Calculated properties

With GW (G0W0 from HSE06), we obtain for tetragonal BeCN2 [I-4m2] (P = 10 GPa) a calculated Eg^dir of 6.862 eV. With DFT (PBEsol), we obtain for cubic perovskite cesium cadmium chloride ((001)-plane biaxial strain: +1.5%) a mean atomic volume of 29 Å³/atom. When unstrained CsCdCl3 (Pm-3m) is measured, the volume is 28.12 Å³/atom (diffraction). Calculations on TiNbCu [P4/nmm] with vdW-DF2 yield a density of electronic states g(E) within roughly 0.2 eV on either side of the Fermi level of 0.998 states/eV per atom. With HSE06 hybrid DFT, we obtain for hexagonal TiNbAlN [P-6m2] a mean atomic volume of 13 Å³/atom. Calculations on tetragonal ZnGa2SnN4 [I-42m] with DFT (PBEsol) yield a harmonic mean of the directional hole effective masses of 0.219 m_0, a VRH shear modulus G of 83.46 GPa, a VRH Young's modulus of 214.7 GPa, an elastic constant C11 of 226.1 GPa and an elastic constant C12 of 135.7 GPa. Calculations on Ga3Al2As4Sb [Cm] with r2SCAN meta-GGA yield an a-axis lattice constant of 13.53 Å, a lattice constant b of 4.079 Å, a lattice parameter c of 9.995 Å, a ρ of 4.739 g/cm3, an average nearest-neighbor distance of 2.473 Å and a lattice angle β of the conventional cell of 119.5 °. Calculations on monoclinic CsKAgSb [P21/m] ((001)-plane biaxial strain: -2.4%) with r2SCAN+D3(BJ)+SOC yield a mean atomic volume of 36 Å³/atom. Calculations on monoclinic lithium peroxide (LiO) [C2/m] with PBEsol+D3 yield a mean atomic volume of 9 Å³/atom. Measurements on LiO (P63/mmc) find a volume of 8.47 Å³/atom (diffraction). With DFT (PBEsol), we obtain for orthorhombic ZrPdGeSi [Pmn21] a mean atomic volume of 16 Å³/atom. With r2SCAN meta-GGA, we obtain for monoclinic CGe2Pb3Si2 [Cm] a density of electronic states g(E) within roughly 0.4 eV on either side of the Fermi level of 0.123 states/eV per atom, a frequency of the highest optical mode at Γ in the computed cell of 676.5 cm-1 and a formation energy referenced to the I-42m phases of CGe2Si5 and CGe2Pb5 of 131.8 meV per atom. With r2SCAN meta-GGA, we obtain for orthorhombic KAlSeTe [I212121] (+2.4% strain applied along the [010] axis) a strain energy of 2.271 meV per atom and a uniaxial stress (+ tensile, − compressive) of 0.932 GPa. With DFT (PBEsol), we obtain for tetragonal AlB3N4 [P-4m2] (P = 12 GPa) a min. optical phonon freq. at Γ (imag. as negative) of 276.9 cm-1, an average lattice thermal conductivity at 300 K of 279.1 W m⁻¹ K⁻¹, a phonon thermal conductivity perpendicular to the c-axis at 300 K of 330.8 W m⁻¹ K⁻¹, a κL along the c axis at 300 K of 175.7 W m⁻¹ K⁻¹ and an orientation-averaged phonon thermal conductivity at 300 K for isotopically pure material of 310.8 W m⁻¹ K⁻¹. With DFT (PBEsol), we obtain for Ti2MoZr6N3 [C2/m] a mean atomic volume of 16 Å³/atom. Calculations on orthorhombic YMg5Pd3Zn3 [Imm2] with DFT (PBEsol) yield a formation energy per atom of -0.4 eV/atom. With DFT (PBEsol), we obtain for beta-Ga2O3 [C2/m] an a-axis lattice constant of 12.28 Å, a lattice constant b of 3.047 Å, a lattice parameter c of 5.810 Å, a ρ of 5.895 g/cm3, an average nearest-neighbor distance of 1.867 Å and a lattice angle β of the conventional cell of 103.7 °. In experiments on it, a = 4.982, c = 13.433 Å (298 K, on the paper's own axes) and the density is 5.88 g/cm³ (β, X-ray density). With DFT (PBEsol), we obtain for orthorhombic HfZr4 [Immm] a ρ of 8.196 g/cm3, an average nearest-neighbor distance of 2.916 Å, an a-axis lattice constant of 3.092 Å, a lattice constant b of 5.019 Å and a lattice parameter c of 14.19 Å. Calculations on TaNiSi [F-43m] (at 5 GPa) with DFT (PBEsol) yield a min. optical phonon freq. at Γ (imag. as negative) of 250.2 cm-1, an EPC constant λ of 1.024 and an electronic MFP λe (T = 300 K) of 1.784 nm. Calculations on rhombohedral HfNb2MoO6 [R3] with r2SCAN meta-GGA yield a formation energy per atom of -2.4 eV/atom. With SevenNet-l3i5+D3(BJ) (machine-learned potential), we obtain for orthorhombic Y2SeO5 [Aem2] (cell parameters taken from Bi2SeO5) (remark: without LO-TO splitting) an ω_max(Γ) of 796 cm-1. Calculations on tetragonal PdPt3Zn4 [P4/mmm] with DFT-LDA yield a calculated band-gap energy of 0.0 eV. Calculations on hexagonal ScZrZn4Ga2 [P-6m2] with DFT (PBEsol) yield a resistivity ρ at 300 K of 79 μΩ-cm. Calculations on monoclinic Mg2SeS3 [Pm] with r2SCAN meta-GGA yield a ρ of 2.867 g/cm3, an average nearest-neighbor distance of 2.294 Å, an a-axis lattice constant of 5.207 Å, a lattice constant b of 4.007 Å, a lattice parameter c of 6.562 Å and a lattice angle β of the conventional cell of 108.8 °. With HSE06 hybrid DFT, we obtain for tetragonal AlSnSe2 [I4/mcm] a mean atomic volume of 27 Å³/atom. With DFT (PBEsol), we obtain for trigonal AgCu3In2 [P3m1] a ρλ product along [001] of 9.327 10⁻¹⁶ Ω m².